Simulation summary

orthorhombic AlN3Sc2 [Immm, no. 71], (001) facet, 9.2 Å thick
functional: revPBE
E_vac − E_CBM: 1.81 eV

GaAlS3 [C2/m], (100) surface, 7.6 Å film
functional: HSE06@PBE
E_vac − E_CBM: 4.40 eV

beta-AlGaO3 [C2/m, no. 12], (100) facet, 6.0 Å thick
functional: DFT (PBEsol)
E_vac − E_CBM: 4.22 eV

Al3P2As [P3m1], (11-20) surface, 9.9 Å film
functional: DFT (r2SCAN)
E_vac − E_CBM: 4.58 eV

Se4SnZr, neutral Sn vacancy (V_Sn) in a sheet, supercell of 36 atoms
functional: PW91
E_vac − E_CBM: 5.77 eV

carbon, Si substitutional (Si_C) in a sheet, in-plane biaxial strain ε = +3.2%, substitution fraction 1/32
functional: DFT (PBEsol)
E_vac − E_CBM: 4.29 eV

wurtzite GaN [P63mc], (10-10) surface, 8.4 Å film
functional: revPBE
E_vac − E_CBM: 3.78 eV
experimental value: electron affinity 4.06 eV ((10-10) face, scanning tunnelling spectroscopy in vacuum)

BaS2Sn, (010)-cut slab, ≈12-Å-thick layer
functional: DFT (PBE)
E_vac − E_CBM: 1.92 eV